First-principles data

Q: What does DFT-HSE06 give for Li2MoO6Te in P21/c, #14?
A: The unit-cell parameter a is 5.368 angstrom, the lattice parameter b is 13.175 angstrom, the c-axis lattice parameter is 8.433 angstrom and the interaxial angle β is 124.58 deg.

Q: What does OFR2 give for Ta2Tl4S11 in P-1, #2?
A: The average volume per atom is 25.6 A^3/atom.
Experimentally, it has a volume of 25.74 Å³/atom (diffraction).

Task: estimate the r²SCAN+rVV10 result for α-iron orthosilicate.
Answer: crystal cohesive energy 5.77 eV per atom

Q: What does B3LYP give for CuPbAsS3 in Pmn21, #31?
A: The unit-cell parameter a is 7.754 angstrom, the lattice parameter b is 8.538 angstrom and the c-axis lattice parameter is 9.409 angstrom.
Experimentally, it has a = 7.636, b = 8.081, c = 8.747 Å (diffraction, on the paper's own axes).

Q: What does HSE06+D3 give for DyVO4 in I41/amd?
A: The ΔE_f is -3.15 eV per atom.

Q: What does rVV10 give for bcc vanadium?
A: The longitudinal sound speed is 6.16 km/s, the transverse sound velocity v_t is 2.49 km/s and the Θ_D is 349 K.
Experiment gives it a longitudinal speed of sound of 6023 m/s (293 K), a transverse speed of sound of 2.785 km/s (polycrystal, ultrasonic) and a Debye temperature of 399 K (calorimetric, limit T to 0 K).

Task: estimate the DFT-HSE06 result for alpha-magnesium hydride.
Answer: calculated smallest valence-to-conduction band separation at the same k-point 5.75 eV

Q: What does optB86b-vdW give for bunsenite (nickel oxide)?
A: The ΔE_f is -0.76 eV per atom.
Experiment gives it a formation enthalpy of -250 kJ/mol (298 K).

Q: What does r²SCAN+D3 give for cubic Laves phase Pt2La?
A: The magnetic moment is 0.00 μB per atom.

Q: What does HSEsol give for monoclinic gallium telluride?
A: The ΔE_f is -0.43 eV per atom.
In the lab, it shows a formation enthalpy of -78 kJ/mol (298 K, calorimetry).

Task: estimate the revPBE result for orthorhombic europium(III) fluoride (remark: it relaxed far from the starting structure).
Answer: magnetic moment 1.50 μB per atom

Task: estimate the r²SCAN's gap plus its shift to 300 K, by PBEsol's harmonic phonons, and in part a learned potential's expansion of a structure that it relaxed and DFT didn't result for cubic yttrium oxide in Ia-3, #206 (at the r2SCAN geometry).
Answer: calculated bandgap 4.06 eV
When it is measured, the band gap is 5.7 eV.

Q: What does vdW-DF-cx give for sursassite Mn2Al3Si3O14H3?
A: The elastic stiffness c33 is 272 GPa, the elastic stiffness c44 is 59.9 GPa and the elastic stiffness c66 is 86.1 GPa.

Q: What does DFT-PBEsol give for Rb4Ge(P2S6)2 in C2/c?
A: The unit-cell parameter a is 12.227 angstrom, the lattice parameter b is 8.101 angstrom, the c-axis lattice parameter is 23.580 angstrom and the interaxial angle β is 100.38 deg.

Q: What does r²SCAN+rVV10 give for FeK2Ge3Se8 in P21, #4?
A: The crystal cohesive energy is 3.54 eV per atom.

Task: estimate the r²SCAN, corrected for spin-orbit coupling result for trirutile zinc tantalate.
Answer: ΔE_f -2.78 eV per atom